First-principles data

r²SCAN predicts that Fe5Ge (space group P4/mmm) has a shear sound speed (polycrystalline) of 2.782 km/s and a Debye temperature ΘD from the average sound velocity of 403.8 K.
MACE-MPA-0 (machine-learned potential) predicts that Pd2NiSiGe2 (space group P-4m2) has a V/N of 15.0 Å³ per atom.
MACE-MPA-0 (machine-learned potential) gives LaCoNiAs2 (space group P4/nmm, No. 129) a single-crystal elastic constant C44 of 47.24 GPa, a Hill-averaged Poisson ratio of 0.328, a longitudinal sound velocity vl (polycrystalline) of 4.726 km/s, a shear sound speed (polycrystalline) of 2.392 km/s and a Debye temperature ΘD from the average sound velocity of 311.0 K.
MS-B86bl gives Al4Bi3Sb (space group I4mm, No. 107) (remark: doubtful: it relaxed to a cell whose proportions differ from the given one's by over 8%) an electronic density of states near the Fermi level (within about 0.2 eV) of 0.194 states/eV per atom.
optB88-vdW predicts that MgIn2SiSn2 (space group Ibam) has an electronic density of states near the Fermi level (within about 0.4 eV) of 0.363 states/eV per atom.
HISS predicts that C14H14N4O6 (space group P-1, No. 2) (+1.5% uniaxial strain along [100]) has a calculated direct band gap of 4.309 eV.
r²SCAN predicts that RbK5As2 (space group P3m1) has a GH of 7.23 GPa, a VRH-averaged elastic modulus E of 18.59 GPa, a single-crystal elastic constant C11 of 26.73 GPa, a single-crystal elastic constant C12 of 12.28 GPa and a single-crystal elastic constant C13 of 5.12 GPa.
GGA-PBEsol gives Ga2Se3 (space group P6_1, No. 169) a V/N of 24.6 Å³ per atom. Experiment gives Ga2Se3 (Cc) a volume of 24.56 Å³/atom (diffraction).
GGA-PBEsol predicts that Rb3RhO4 (space group I4/mmm, No. 139) (on the lattice of Cs3RhO4) has a magnetic moment of 0.25 μB/atom.
GGA-PBEsol gives Ti4CoCu8Al3 (space group P4/mmm, No. 123) (-1.6% biaxial strain in the (001) plane) a magnetic moment of 0.21 μB/atom.
v2-sregTM gives ordered Fe3Sn0.5Si0.5 (space group P4/mmm, No. 123) (+3.6% uniaxial strain along [110]) an electronic density of states near the Fermi level (within about 0.2 eV) of 0.795 states/eV per atom, a spin polarization near EF of -26.31 % and a largest local magnetic moment (spin contribution) of 2.618 μ_B.
GGA-PBEsol gives TaGe (space group Fm-3m, No. 225) a V/N of 17.6 Å³ per atom.